According to PBE, CaZn2Sb2 (P-3m1) (-0.5% biaxial strain in the (0001) plane) has a near-Fermi-level density of states (DOS, window half-width ≈ 0.2 eV) of 0.033 states/eV per atom. According to PBEsol, cubic PdMgLiSb (F-43m, no. 216) has a near-Fermi-level density of states (DOS, window half-width ≈ 0.2 eV) of 0.136 states/eV per atom, a G_Hill of 26.89 GPa, an E_VRH of 72.62 GPa, an elastic tensor component C11 of 90.24 GPa, an elastic tensor component C12 of 76.00 GPa and an elastic tensor component C44 of 59.73 GPa. At the r2SCAN level, cubic YAs (Fm-3m, no. 225) (keeping the YSb lattice) shows a near-Fermi-level density of states (DOS, window half-width ≈ 0.2 eV) of 0.035 states/eV per atom. At the r2SCAN level, PtCu3 (Pm-3m) (at 12 GPa) (remark: doubtful) shows a near-Fermi-level density of states (DOS, window half-width ≈ 0.2 eV) of 0.427 states/eV per atom and an average Fermi velocity of 5.569 10⁵ m/s. According to optB88-vdW, hexagonal Zn5Sr (P6/mmm, no. 191) (keeping the LaZn5 lattice) has a near-Fermi-level density of states (DOS, window half-width ≈ 0.2 eV) of 0.381 states/eV per atom. According to PBE, hcp Hf (P63/mmc) (at 4.5 GPa) has a near-Fermi-level density of states (DOS, window half-width ≈ 0.2 eV) of 0.770 states/eV per atom and an average Fermi velocity of 3.698 10⁵ m/s. According to BLYP, Nb2CAs MAX phase (P63/mmc) has a near-Fermi-level density of states (DOS, window half-width ≈ 0.2 eV) of 0.381 states/eV per atom. According to PBEsol, fluorite-type Sn2Pt (Fm-3m, no. 225) (ε_[111] = -1.5%, uniaxial) has a near-Fermi-level density of states (DOS, window half-width ≈ 0.2 eV) of 0.348 states/eV per atom, an average Fermi velocity of 8.670 10⁵ m/s, a direction-averaged Drude plasma frequency of 5.873 eV, a basal-plane Drude plasma energy ħω_p of 5.916 eV, a ħω_p,c of 5.788 eV and a directionally averaged resistivity–mean free path product of 13.82 10⁻¹⁶ Ω m². As measured, unstrained HfTaC2 (alloy, Fm-3m) has a Young's modulus of 549 GPa (95.7% dense). According to PBEsol, tetragonal HfTaC2 (P4/mmm, no. 123) (keeping the TaNbC2 lattice) has a near-Fermi-level density of states (DOS, window half-width ≈ 0.2 eV) of 0.258 states/eV per atom, an average Fermi velocity of 8.045 10⁵ m/s, a G_Hill of 249.3 GPa, an E_VRH of 608.9 GPa, an elastic tensor component C11 of 675.1 GPa and an elastic tensor component C12 of 276.6 GPa. At the PBE level, CdO (Fm-3m) (at 6 GPa) shows a near-Fermi-level density of states (DOS, window half-width ≈ 0.2 eV) of 0.033 states/eV per atom. At the PW91 level, fcc Pt (ε_[110] = -2.4%, uniaxial) shows a near-Fermi-level density of states (DOS, window half-width ≈ 0.2 eV) of 1.863 states/eV per atom, an average Fermi velocity of 4.051 10⁵ m/s, a strain-induced change in total energy of 5.155 meV per atom and a uniaxial tensile stress (negative in compression) of -5.305 GPa. According to MS2, hexagonal NbP (P-6m2, no. 187) has a near-Fermi-level density of states (DOS, window half-width ≈ 0.2 eV) of 0.230 states/eV per atom and an average Fermi velocity of 3.178 10⁵ m/s. At the PBE level, tetragonal WTaTi2N2 (P4mm, no. 99) shows a near-Fermi-level density of states (DOS, window half-width ≈ 0.2 eV) of 0.841 states/eV per atom. According to r2SCAN, CrB-type CaSi (at 4 GPa) has a near-Fermi-level density of states (DOS, window half-width ≈ 0.2 eV) of 0.368 states/eV per atom, a direction-averaged Drude plasma frequency of 2.789 eV and a directionally averaged resistivity–mean free path product of 29.68 10⁻¹⁶ Ω m². According to LDA, WC-type MoC (ε_[11-20] = +0.75%, uniaxial) has a near-Fermi-level density of states (DOS, window half-width ≈ 0.2 eV) of 0.211 states/eV per atom and an average Fermi velocity of 5.741 10⁵ m/s. Experimentally, unstrained TiC (face centered cubic, Fm-3m) has a shear modulus of 186 GPa. Experimentally, unstrained TiC (fcc, Fm-3m) has a Young's modulus of 450 GPa. At the r2SCAN level, TiC (Fm-3m) (on the lattice of ZrC) shows a near-Fermi-level density of states (DOS, window half-width ≈ 0.2 eV) of 0.152 states/eV per atom, an average Fermi velocity of 6.088 10⁵ m/s, a G_Hill of 77.46 GPa, an E_VRH of 172.6 GPa, an elastic tensor component C11 of 115.9 GPa and an elastic tensor component C12 of 53.88 GPa. At the PBE level, kotulskite (PdTe) ((0001) in-plane biaxial strain of +1.5%) shows a near-Fermi-level density of states (DOS, window half-width ≈ 0.2 eV) of 0.507 states/eV per atom and an average Fermi velocity of 6.000 10⁵ m/s. According to r2SCAN, trigonal NbTaN2 (P-3m1, no. 164) has a near-Fermi-level density of states (DOS, window half-width ≈ 0.2 eV) of 0.162 states/eV per atom, a G_Hill of 224.4 GPa, an E_VRH of 553.6 GPa, an elastic tensor component C11 of 652.6 GPa, an elastic tensor component C12 of 229.6 GPa and an elastic tensor component C13 of 167.9 GPa. At the AM05 level, antiperovskite Sc3InN (Pm-3m) shows a near-Fermi-level density of states (DOS, window half-width ≈ 0.2 eV) of 0.462 states/eV per atom. According to r2SCAN, cubic SnCuLi2 (F-43m, no. 216) has a near-Fermi-level density of states (DOS, window half-width ≈ 0.2 eV) of 0.252 states/eV per atom, an average Fermi velocity of 10.23 10⁵ m/s, a G_Hill of 37.24 GPa, an E_VRH of 91.62 GPa, an elastic tensor component C11 of 81.63 GPa and an elastic tensor component C12 of 44.09 GPa. According to PBE, β1-Ni3Si (at 6 GPa) (remark: doubtful) has a near-Fermi-level density of states (DOS, window half-width ≈ 0.2 eV) of 0.449 states/eV per atom. At the PBE level, tetragonal ZrHfCO (P4/mmm, no. 123) (keeping the HfZrCN lattice) shows a near-Fermi-level density of states (DOS, window half-width ≈ 0.2 eV) of 0.364 states/eV per atom and an average Fermi velocity of 7.434 10⁵ m/s. According to r2SCAN, tetragonal GaCaC (P4/nmm, no. 129) has a near-Fermi-level density of states (DOS, window half-width ≈ 0.2 eV) of 0.767 states/eV per atom, a direction-averaged Drude plasma frequency of 4.010 eV, a basal-plane Drude plasma energy ħω_p of 4.754 eV, a ħω_p,c of 1.746 eV, a directionally averaged resistivity–mean free path product of 11.98 10⁻¹⁶ Ω m² and a ρλ figure of merit for basal-plane transport of 8.725 10⁻¹⁶ Ω m². At the r2SCAN level, ZrRuPtSi2 (I-4m2) shows a near-Fermi-level density of states (DOS, window half-width ≈ 0.2 eV) of 0.351 states/eV per atom, a G_Hill of 102.4 GPa, an E_VRH of 263.7 GPa, an elastic tensor component C11 of 335.4 GPa, an elastic tensor component C12 of 150.0 GPa and an elastic tensor component C13 of 130.5 GPa. At the revPBE level, α-Sn (Fd-3m, no. 227) (remark: doubtful) shows a near-Fermi-level density of states (DOS, window half-width ≈ 0.2 eV) of 0.053 states/eV per atom. According to r2SCAN, hexagonal AlCu (P-6m2, no. 187) has a near-Fermi-level density of states (DOS, window half-width ≈ 0.2 eV) of 0.222 states/eV per atom, an average Fermi velocity of 8.611 10⁵ m/s, a direction-averaged Drude plasma frequency of 6.079 eV, a basal-plane Drude plasma energy ħω_p of 6.014 eV, a ħω_p,c of 6.209 eV and a directionally averaged resistivity–mean free path product of 13.94 10⁻¹⁶ Ω m². At the PBEsol level, A15 SnNb3 (Pm-3n, no. 223) (ε_biax = +1.5% in the (001) plane, all other strains zero) shows a near-Fermi-level density of states (DOS, window half-width ≈ 0.2 eV) of 1.375 states/eV per atom and an average in-plane stress (σ_xx + σ_yy)/2 (tensile > 0) of 5.022 GPa. At the r2SCAN level, B2 OsTi (Pm-3m, no. 221) shows a near-Fermi-level density of states (DOS, window half-width ≈ 0.2 eV) of 0.185 states/eV per atom, a direction-averaged Drude plasma frequency of 4.182 eV and a directionally averaged resistivity–mean free path product of 22.09 10⁻¹⁶ Ω m². According to PBEsol, hexagonal CuRu (P-6m2, no. 187) has a near-Fermi-level density of states (DOS, window half-width ≈ 0.2 eV) of 1.208 states/eV per atom, an average Fermi velocity of 3.630 10⁵ m/s, a direction-averaged Drude plasma frequency of 7.311 eV, a basal-plane Drude plasma energy ħω_p of 7.920 eV, a ħω_p,c of 5.906 eV and a directionally averaged resistivity–mean free path product of 4.597 10⁻¹⁶ Ω m². According to RPBE, tetragonal Al4CuRu (I422, no. 97) has a near-Fermi-level density of states (DOS, window half-width ≈ 0.2 eV) of 0.493 states/eV per atom. At the r2SCAN level, 211 MAX phase AlNb2C shows a near-Fermi-level density of states (DOS, window half-width ≈ 0.2 eV) of 0.375 states/eV per atom. In the lab, TaC (B1, Fm-3m) at ambient pressure shows a shear modulus of 220 GPa (300 K), a C11 of 550 GPa (single crystal, neutron data) and a C12 of 150 GPa (single crystal, neutron data). In the lab, TaC (Fm-3m) at ambient pressure shows a Young's modulus of 550 GPa. According to LDA, rock-salt TaC (at 2.5 GPa) has a near-Fermi-level density of states (DOS, window half-width ≈ 0.2 eV) of 0.308 states/eV per atom, an average Fermi velocity of 9.687 10⁵ m/s, a G_Hill of 240.0 GPa, an E_VRH of 591.9 GPa, an elastic tensor component C11 of 829.5 GPa and an elastic tensor component C12 of 140.2 GPa.